Computed values

Compound; Space group; Case; Method; Remark; Result; experiment
Al1 La2 Lu1 O6; C2/m, #12; -; LDA; -; effective mass of electrons 1.06 m_e; -
C1 Ge2 O6; C222, #21; at 2.5 GPa; GGA-PBE; -; effective mass of electrons 0.48 m_e; -
Al1 As1 Ga1 N1; R3m, #160; -; r2SCAN+rVV10; -; "D_calc 4.613 g/cm3; nearest-neighbor distance averaged over all atoms 2.030 Å; length of lattice vector a 3.027 Å; cell length c 25.26 Å; mean first-shell distance ⟨R⟩ for the As site 2.467 Å"; -
Ag3 Ni2; P-3m1, #164; -; PET-OMat-S (machine-learned potential); without LO-TO splitting; ω_max(Γ) 227 cm-1; -
Cu1 H2 K1 O2; Pm, #6; -; PBE+D3(BJ); doubtful: it includes the strain energy of another functional's geometry; formation enthalpy -0.9 eV per atom; -
N1 O1 Ti2; R-3m, #166; on the lattice of Zr2NO; r²SCAN; -; "density of states within about 0.2 eV of the Fermi energy 0.482 states/eV per atom; average Fermi velocity 3.815 10⁵ m/s"; -
Cs2SnI6; Fm-3m; +1% biaxial strain in the (110) plane; GGA-PBE; -; "strain energy E_s 0.393 meV/atom; ⟨σ_∥⟩ (tension positive) 0.129 GPa"; -
Mn2 S1 Se1; P3m1, #156; +1.6% biaxial strain in the (10-10) plane; TPSS; not the ground state; "average Fermi velocity 1.523 10⁵ m/s; maximum atom-resolved spin moment 4.372 Bohr magnetons"; -
Nb1 O8 Ti2 Y1; I-4, #82; -; r²SCAN; doubtful: it includes the strain energy of another functional's geometry; formation enthalpy -3.3 eV per atom; -
Al1 Mo1; Cmmm, #65; -; GGA-PBEsol; without LO-TO splitting; ω_max(Γ) 364 cm-1; -
C2 In2 Ti3 Zr3; P-4m2, #115; +2.25% biaxial strain in the (001) plane; GGA-PBE; -; "length of lattice vector a 4.524 Å; cell length c 8.715 Å; D_calc 6.246 g/cm3; nearest-neighbor distance averaged over all atoms 2.388 Å; shortest Zr–neighbor distance in the first coordination shell 2.257 Å; first-shell Zr bond distance (max.) 2.262 Å"; -
Fe3 Ni2; Immm, #71; -; r²SCAN; -; "density of states within about 0.2 eV of the Fermi energy 0.690 states/eV per atom; spin polarisation near the Fermi level -63.09 %; maximum atom-resolved spin moment 2.924 Bohr magnetons"; Fe0.6Ni0.4 (alloy, Fm-3m): ordered moment = 2.44 μB (polycrystal, for Fe, 298 K, disordered, neutron scattering)
Al9 Ba1 Fe2; P6/mmm, #191; -0.5% biaxial strain in the (0001) plane; GGA-PBE; doubtful; density of states within about 0.4 eV of the Fermi energy 0.532 states/eV per atom; -
rocksalt niobium carbide; Fm-3m, #225; -; RPBE; -; V/N 11 A^3/atom; volume = 11.16 Å³/atom (diffraction)
C5 Hf4 Ti1; Immm, #71; -; r²SCAN; -; formation enthalpy -1.1 eV per atom; -
Pb2 S3 Se3 Sn4; P2/m, #10; -; GGA-PBE; doubtful: it includes the strain energy of another functional's geometry; formation enthalpy -0.4 eV per atom; -
Mo1 S4 Sn1; P-6m2, #187; -; rev-vdW-DF2; doubtful: the gap is so narrow that the bands may be crossed or inverted; computed lowest direct band-gap energy E_dir 1.138 eV; -
Bi3 Sr5; P63/mcm, #193; +1.5% uniaxial strain along [1-100]; PET-OMAD-S (machine-learned potential); -; "strain energy E_s 1.548 meV/atom; axial stress under uniaxial loading (tensile positive) 0.857 GPa"; -
Al1 N2 Y1; P3m1, #156; -; PBE+D2; -; effective mass of electrons 0.25 m_e; -
S3 Se1 Sn2; Cm, #8; +2.4% biaxial strain in the (100) plane, other dimensions held; PBE+D3(BJ); doubtful; reciprocal of the direction-averaged inverse hole effective mass 1.244 m_e; -
Co1 Mn1 Ni2; Pmmm, #47; -; AM05; -; "density of states within about 0.4 eV of the Fermi energy 1.291 states/eV per atom; maximum atom-resolved spin moment 2.826 Bohr magnetons"; -
Li1 S2 Sb1; C2/c, #15; -; rSCAN; doubtful: it includes the strain energy of another functional's geometry; formation enthalpy -0.8 eV per atom; -
Au1 Fe1; R-3m, #166; -; SCAN; doubtful: it includes the strain energy of another functional's geometry; formation enthalpy 0.1 eV per atom; -
In1 O4 Sc1 Zn1; R3m, #160; +3% biaxial strain in the (0001) plane; SevenNet-l3i5 (machine-learned potential); -; V/N 14 A^3/atom; -